First-principles data

MoNiP8 (P-31c)
functional: DFT-r2SCAN
volume: 14.8 Å3/atom
lab value: volume 14.63 Å³/atom (diffraction)

hexagonal MnPtGa (P63/mmc)
functional: DFT-r2SCAN
net spin moment: 1.36 μ_B/atom
lab value: saturation moment per atom 1.1 μB (single crystal, 2 K, SQUID-VSM magnetometry)

Ca2CdAs2 (Cm)
functional: r²SCAN+rVV10
net spin moment: 0.00 μ_B/atom

P4O7Se (P-1)
functional: r²SCAN+rVV10
shear modulus G: 8 GPa
modulus of elasticity: 19 GPa

LiIr2Si (Fm-3m)
functional: derived from r²SCAN and from the RPA on formation and cohesion (on r²SCAN's orbitals)
unsigned error in the DFT E_form relative to RPA: 0.08 eV/atom

BaSiN2 (Cmce)
functional: diffusion Monte Carlo on cohesion (with LDA's fixed nodes, against r²SCAN)
DMC correction to the cohesive energy: -0.01 eV/atom

cubic double perovskite lead magnesium tungstate
functional: DFT-r2SCAN
bulk modulus K: 147 GPa

Fe3ZnB2 (C2/m)
functional: DFT-r2SCAN
volume: 9.6 Å3/atom

YNi2In (Pmma)
functional: r²SCAN+rVV10
shear modulus G: 50 GPa
modulus of elasticity: 128 GPa

Nb3SiC (Cmcm)
functional: DFT-r2SCAN
formation energy: -0.71 eV/atom

SrNi2(AsO4)2 (R-3), (0001) surface
functional: r²SCAN+U
remark: perhaps lowered by a distortion
surface energy σ: 1.25 J/m²

CrB4 (Pnnm)
functional: PBEsol+DMFT at 600 K with a fixed double counting, paramagnetic
DMFT spectral gap in the paramagnetic state: 0.0 eV
effective mass enhancement from dynamical mean-field theory: 1.14
coefficient of the T-linear electronic heat capacity per formula unit in DMFT: 1.2 mJ/(mol K²)
instantaneous on-site magnetic moment m_inst (DMFT): 1.78 Bohr magnetons
DMFT persistent local moment: 0.09 Bohr magnetons

scheelite-type LiBiF4, (123) facet
functional: r²SCAN+rVV10
surface energy σ: 0.59 J/m²

FeNi3Al2 (P-3m1), double counting: fixed, bands: pbesol, kelvin: 600
functional: PBEsol+DMFT at 600 K with a fixed double counting
magnetic-ion contribution to the states at the poorer edge of the DMFT gap (0 if there is no gap or a wide band sets it): 0.00 %
site-averaged persistent magnetic moment μ_Fe in DMFT: 2.41 Bohr magnetons

CaIrF6 (R-3)
functional: the RPA on the spins' coupling (on r²SCAN+U's orbitals)
remark: too small to rank the orders
RPA energy difference ΔE = E(AFM) − E(FM): 0.0 meV per magnetic atom

Na5GaGe2 (P21/m), (010) facet
functional: DFT-r2SCAN
surface energy σ: 0.33 J/m²